First-principles data

- V3N in C2221, spin-orbit: if heavy: isotropic Eliashberg theory in r2SCAN superconducting critical temperature Tc (isotropic Migdal–Eliashberg, r2SCAN, with any spin–orbit coupling correction) 1.4 K
- cubic La₂MgPd in Fm3̄m, cubic: DFT-r2SCAN net magnetization 0.00 Bohr magnetons per atom
- NH4GeBO4 in Pna21: DFT-r2SCAN calculated energy gap 5.07 eV
- orthorhombic MnCoGe(1 0 0) surface in Pnma, orthorhombic: DFT-r2SCAN vacuum work function 3.95 eV
- tetragonal MgIn(1 0 0) surface in P4/mmm, tetragonal: DFT-r2SCAN surface energy 0.63 J m⁻²
- tetragonal ScVIr₂Sb₂ in I4̄2d, tetragonal: DFT-r2SCAN net magnetization 0.00 Bohr magnetons per atom
- ZnCoSe2 in P-4m2, temperature: 300: DFT-r2SCAN (remark: without scattering by spins) highest principal lattice thermal conductivity (LTC) at 300 K from an r2SCAN phonon BTE calculation 22.11 W m⁻¹ K⁻¹, Tr(κL)/3 of the isotopically pure material at 300 K (BTE, r2SCAN functional) 22.53 W m⁻¹ K⁻¹, aa component of the lattice thermal conductivity tensor at 300 K (BTE with r2SCAN force constants) 22.11 W m⁻¹ K⁻¹, b-axis lattice thermal conductivity at 300 K from the Boltzmann transport equation with r2SCAN 22.11 W m⁻¹ K⁻¹, c-axis lattice thermal conductivity at 300 K from the Boltzmann transport equation with r2SCAN 20.08 W m⁻¹ K⁻¹
- Be2SiO4 in I-42m: DFT-r2SCAN atomic volume 8.5 Å^3/atom [measured: Be2SiO4 (R-3): volume = 8.75 Å³/atom (298 K, diffraction)]
- rhombohedral bismuth(III) telluride in R3̄m, rhombohedral: r2SCAN's bands fitted to HSE06's (with spin-orbit coupling) input bandgap (HSE06+SOC) 0.09 eV
- trigonal Dy₂O₂S (dysprosium oxysulfide) in P3̄m1, trigonal: DFT-r2SCAN (remark: 4f moments left out) net magnetization 0.00 Bohr magnetons per atom
- monoclinic MgSiBP₃ in Cc, monoclinic: DFT-r2SCAN bulk modulus B 101 GPa
- tetragonal Al₂WN₄(1 1 0) surface in I4̄2d, tetragonal: DFT-r2SCAN surface energy 1.85 J m⁻²
- ReAlSi in I4mm, temperature: 300: Boltzmann equation in PET-MAD, on a structure that the potential relaxed and DFT didn't mean lattice thermal conductivity κL at 300 K (BTE, machine learning potential) 21.96 W m⁻¹ K⁻¹, maximum directional lattice thermal conductivity κ_lat at T = 300 K (BTE with MLIP force constants) 22.41 W m⁻¹ K⁻¹, lattice thermal conductivity along the least conductive direction at 300 K (BTE, machine-learned potential) 21.05 W m⁻¹ K⁻¹, anisotropy factor κ_lat(max)/κ_lat(min) at T = 300 K from the BTE with MLIP force constants 1.06, isotopically pure mean κL at 300 K (MLIP, BTE) 22.16 W m⁻¹ K⁻¹, mean relative phonon linewidth at 300 K (BTE, machine-learning potential) 0.70 %
- trigonal V₂Si₃O₉ in P321, trigonal: r2SCAN+U net magnetization 0.00 Bohr magnetons per atom
- C15 LaMg₂: DFT-r2SCAN bulk modulus B 37 GPa
- Lu2O3 in Ia-3: Boltzmann equation in r2SCAN ratio of coherence conductivity κc to total lattice thermal conductivity κL at 300 K (BTE with the r2SCAN functional) 8.00 %, ratio of maximum to minimum directional lattice thermal conductivity at 300 K from the Boltzmann transport equation with the r2SCAN functional 1.00, r2SCAN BTE phonon thermal conductivity κph in the direction of poorest heat conduction at 300 K 13.79 W m⁻¹ K⁻¹, average frequency-normalised phonon broadening at 300 K at the r2SCAN level 1.3 %, avg. lattice thermal conductivity (LTC) at 300 K with the r2SCAN meta-GGA 13.79 W m⁻¹ K⁻¹ [measured: thermal conductivity = 12.5 W/(m K) (cubic)]
- hexagonal BaGe₃ in P6₃/mmc, hexagonal: DFT-r2SCAN elastic shear modulus 19 GPa, E 48 GPa
- Sc6ReRu7Sn2 in R-3m: DFT-r2SCAN E_f -0.47 eV atom⁻¹
- trigonal Al₂SbTe in P3̄m1, trigonal, temperature: 300: Boltzmann equation in r2SCAN+rVV10 lattice thermal conductivity (κxx + κyy + κzz)/3 at 300 K (r2SCAN, BTE) 14.24 W m⁻¹ K⁻¹, r2SCAN BTE phonon thermal conductivity κph in the direction of poorest heat conduction at 300 K 1.82 W m⁻¹ K⁻¹, κ_lat anisotropy (most conductive over least conductive direction) at T = 300 K in r2SCAN with a dispersion correction 11.2, r2SCAN+vdW average phonon linewidth-to-frequency ratio at 300 K 0.6 %, ratio of coherence conductivity κc to total lattice thermal conductivity κL at 300 K (BTE with the r2SCAN functional) 0.00 %
- triclinic ordered Ga₂Te₁.₇₅Se₁.₂₅ in P1, triclinic: DD-r2SCANH with spin-orbit coupling calculated energy gap 1.53 eV
- tetragonal AgCuZnSiTe₄ in I4̄, tetragonal, temperature: 300: r2SCAN+rVV10 c-axis lattice thermal conductivity at 300 K from the Boltzmann transport equation with r2SCAN 3.14 W m⁻¹ K⁻¹
- monoclinic SrY₂Te₄ in P2/m, monoclinic: AMSET without the carriers' screening of phonons (r2SCAN's bands fitted to HSE06's, with spin-orbit coupling) ratio of POP to total scattering rate for holes in the pristine crystal at T = 600 K 98 %, thermoelectric power factor (PF) anisotropy ratio, best/worst axis, with hole doping optimized for the best axis (AMSET, T = 600 K) 2.5, AMSET best-axis power factor S²σ at optimal hole doping at 600 K 6.2 μW/(cm K²), p-type conductivity at p = 10¹⁹ cm⁻³ and 600 K (AMSET) 24 S/cm, AMSET carrier mobility at a p-type doping level of 10¹⁹ cm⁻³ and T = 600 K 15 cm2/V·s
- tetragonal Ba₃Nb₃W₂O₁₅ in P4/m, tetragonal: optB86b-vdW calculated energy gap 0.00 eV
- pyrochlore gadolinium pyrogermanate, temperature: 300: Boltzmann equation in PET-OMat, on a structure that the potential relaxed and DFT didn't (remark: without scattering by spins) mean lattice thermal conductivity κL at 300 K (BTE, machine learning potential) 4.22 W m⁻¹ K⁻¹, maximum directional lattice thermal conductivity κ_lat at T = 300 K (BTE with MLIP force constants) 4.22 W m⁻¹ K⁻¹, lattice thermal conductivity along the least conductive direction at 300 K (BTE, machine-learned potential) 4.22 W m⁻¹ K⁻¹, anisotropy factor κ_lat(max)/κ_lat(min) at T = 300 K from the BTE with MLIP force constants 1.00, isotopically pure mean κL at 300 K (MLIP, BTE) 4.27 W m⁻¹ K⁻¹, a-axis lattice thermal conductivity at 300 K (BTE, machine-learned potential) 4.22 W m⁻¹ K⁻¹
- monoclinic Ca₂MoO₅(1 1 1) surface in C2, monoclinic: DFT-r2SCAN surface energy 0.77 J m⁻²
- rhombohedral ordered In₁.₅Al₀.₅F₃ in R3̄, rhombohedral: DFT-r2SCAN calculated density 4.78 g/cm3, energy above the lowest-energy combination of other phases 64 meV per atom, cohesive energy Ec 4.20 eV atom⁻¹
- rhombohedral Pd₃H₂ in R3̄c, rhombohedral: DFT-r2SCAN net magnetization 0.00 Bohr magnetons per atom
- cinnabar-type HgSe in P3221, temperature: 300: r2SCAN+rVV10 highest principal lattice thermal conductivity (LTC) at 300 K from an r2SCAN phonon BTE calculation 0.83 W m⁻¹ K⁻¹, Tr(κL)/3 of the isotopically pure material at 300 K (BTE, r2SCAN functional) 0.67 W m⁻¹ K⁻¹, Γ_4ph/Γ_total of heat-carrying phonons at 300 K (r2SCAN, BTE) 27.2 %, r2SCAN BTE mean free path Λ50 at 50% thermal conductivity accumulation at 300 K 11.4 nm, aa component of the lattice thermal conductivity tensor at 300 K (BTE with r2SCAN force constants) 0.59 W m⁻¹ K⁻¹, b-axis lattice thermal conductivity at 300 K from the Boltzmann transport equation with r2SCAN 0.59 W m⁻¹ K⁻¹ [measured: HgSe (F-43m): thermal conductivity = 1 W/(m K) (300 K)]
- tetragonal BeTeO₄ in I4̄, tetragonal: DFT-r2SCAN calculated Eg (direct) 3.77 eV
- tetragonal Mg₆In₂N in P4/mmm, tetragonal: r2SCAN with the coupling to phonons Sommerfeld constant from r2SCAN with any spin-orbit coupling correction included 8.44 mJ/(mol K²)
- orthorhombic ZrTaB₄(1 0 1) surface in Immm, orthorhombic: DFT-r2SCAN surface energy 2.72 J m⁻²
- tetragonal NbMo₂Al in P4₁22, tetragonal: r2SCAN, for the best-conducting or the mean polarisation (remark: above a zero of ε1 at 0.45 eV that is too damped to count) energy ħω_pl of the lowest plasma resonance (highest-conductivity or mean polarisation) 20.72 eV